Simulation summary

Formula & Symmetry & lab value & Functional & Result \\
\hline
monoclinic barium tin arsenide (Ba$_3$Sn$_2$As$_4$) & C2/c, #15 & - & r2SCAN+rVV10 & electric field gradient V$_{zz}$ at Sn -9.90 ×10²¹ V/m²; tin electric field gradient (EFG) asymmetry parameter 0.52 \\
tetragonal magnesium nickel palladium nitride (MgNi$_2$PdN) & P4/mmm, #123 & - & r2SCAN meta-GGA & electric field gradient V$_{zz}$ at Mg -1.90 ×10²¹ V/m²; magnesium electric field gradient (EFG) asymmetry parameter 0.00; abs(C$_Q$) for Mg 9.14 MHz; highest pure quadrupole resonance frequency of magnesium 2.74 MHz; electric field gradient V$_{zz}$ at Ni 4.00 ×10²¹ V/m²; nickel electric field gradient (EFG) asymmetry parameter 0.25 \\
tetragonal intermetallic Pd$_3$CuZn$_2$ & P4/mmm, #123 & - & r2SCAN meta-GGA & plasma frequency ω$_p$ 6.37 eV; rms Fermi velocity ⟨v_F²⟩^(1/2) 9.40 ×10⁵ m/s; resistivity–mean free path product (ρλ) 11.9 ×10⁻¹⁶ Ω m²; lowest plasma frequency ω$_p$ 5.95 eV; ω$_p$,max 7.14 eV; resistivity–mean free path product along the best axis 9.25 ×10⁻¹⁶ Ω m² \\
tetragonal barium strontium hafnium oxide (BaSrHfO$_4$) & I4mm, #107 & - & r2SCAN meta-GGA & compression modulus 125 GPa \\
trigonal bismuth platinum selenide (BiPtSe) & P3m1, #156 & - & r2SCAN meta-GGA & formation energy -0.3 eV/atom \\
tetragonal intermetallic LaPdGa$_3$ & I$\bar{4}$m2, #119 & - & r2SCAN meta-GGA & mean imaginary part of the interband dielectric function from 800 to 2500 nm 29 \\
cubic intermetallic La$_5$Ir$_3$In$_2$ & I2$_1$3, #199 & - & r2SCAN meta-GGA & closest Ir–In contact distance 2.83 angstrom; closest La–Ir contact distance 2.90 angstrom \\
monoclinic Cs$_2$CmCl$_8$ & C2/m, #12 & - & r2SCAN+rVV10 & formation energy with SOC -1.792 eV/atom; electronic density of states N(E$_F$) with SO coupling 0.53 per eV per atom \\
tetragonal strontium nitride fluoride & I4$_1$/amd, #141 & - & r2SCAN meta-GGA & formation energy -2.1 eV/atom \\
orthorhombic intermetallic Zr$_2$Tc & Cmcm, #63 & - & r2SCAN meta-GGA & ρλ product along the least favorable axis 21.2 ×10⁻¹⁶ Ω m² \\
triclinic C$_{10}$H$_{22}$MgN$_4$O$_{16}$P$_4$ & P$\bar{1}$, #2 & volume 9.42 Å³/atom (294 K, diffraction) & r2SCAN+rVV10 & V/N 9 Å3/atom \\
tetragonal thallium lanthanum titanium oxide (TlLaTiO$_4$) & P4/nmm, #129 & - & r2SCAN+rVV10 & energy above hull (E$_{hull}$) 28 meV per atom; cohesive energy 6.30 eV/atom; calculated density 7.27 g cm⁻³; formation energy with SOC -3.002 eV/atom \\
anatase-type ZrO2 & I41/amd & ZrO2 (baddeleyite, P21/c): density 5.826 g/cm³; ZrO2 (phase not stated): cohesive energy 7.7 eV per atom (heat of atomization, solid oxide) & r2SCAN meta-GGA & energy above hull (E$_{hull}$) 48 meV per atom; cohesive energy 7.48 eV/atom; calculated density 4.75 g cm⁻³ \\
orthorhombic intermetallic Y$_2$CoRhGa & Imm2, #44 & - & r2SCAN meta-GGA & ρλ product along the least favorable axis 28.2 ×10⁻¹⁶ Ω m²; current spin polarization 55 % \\
monoclinic magnesium cadmium indium chloride (MgCdInCl$_5$) & C2/c, #15 & - & r2SCAN+rVV10 & mean Bader atomic volume of magnesium 5.6 Å^3; mean Bader atomic volume of cadmium 19.6 Å^3; mean Bader atomic volume of indium 30.4 Å^3; mean Bader atomic volume of chlorine 31.2 Å^3 \\
tetragonal Ba2 Bi1 Ge3 Zn4 & P$\bar{4}$m2, #115 & - & r2SCAN meta-GGA & V/N 23 Å3/atom \\
tetragonal cesium calcium europium antimonide (Cs$_2$CaEuSb$_2$) & P$\bar{4}$m2, #115 & - & r2SCAN+rVV10 & V/N 44 Å3/atom \\
orthorhombic rubidium hafnium sulfide (Rb$_2$HfS$_3$) & Cmcm, #63 & - & r2SCAN+rVV10 & electron DOS mass m$_{de}$ 1.3 m₀; effective DOS N$_c$ (T = 300 K) 3.8e+19 cm^-3; energy of the next conduction band above the lowest one 0.97 eV; hole effective mass m$_h$* 0.79 m₀; hole density-of-states effective mass 1.7 m₀; hole effective density of states (Nv) at room temperature 5.8e+19 cm^-3 \\
Ba3GaO & Pnma & - & r2SCAN+rVV10 & V/N 31 Å3/atom \\
orthorhombic gadolinium titanium oxide (Gd$_2$TiO$_5$) & Pnma, #62 & - & HSE06 hybrid DFT & calculated E$_g$^dir 5.25 eV \\
orthorhombic intermetallic V$_3$W$_2$Mo$_3$ & Immm, #71 & - & r2SCAN meta-GGA & ε″ (interband, 3 eV) 21; ε″ (interband, 5 eV) 20 \\
NaAg2CrBr6 & R3 & - & r2SCAN+U+rVV10 & electron occupation of the 4d subshell per silver atom 9.9; occupied Ag 4d band center relative to the valence band maximum -2.10 eV; electron occupation of the 3d subshell per chromium atom 4.5; occupied Cr 3d band center relative to the valence band maximum -2.88 eV; electron occupation of the 4p subshell per bromine atom 5.5; occupied Br 4p band center relative to the valence band maximum -2.50 eV \\
triclinic thallium iron gold chloride (TlFe$_2$AuCl$_8$) & P$\bar{1}$, #2 & - & r2SCAN+U+rVV10 shifted to the HSE06 gap & n(589 nm) at 29° from the b axis 1.98; RI at 589 nm (33° from the c axis) 2.03; RI at 589 nm (57° from the c axis) 2.13 \\
CdIr2F12 & C2/c & - & r2SCAN meta-GGA & energy above hull (E$_{hull}$) 0.0 meV per atom; cohesive energy 3.55 eV/atom; calculated density 5.70 g cm⁻³; formation energy with SOC -1.853 eV/atom \\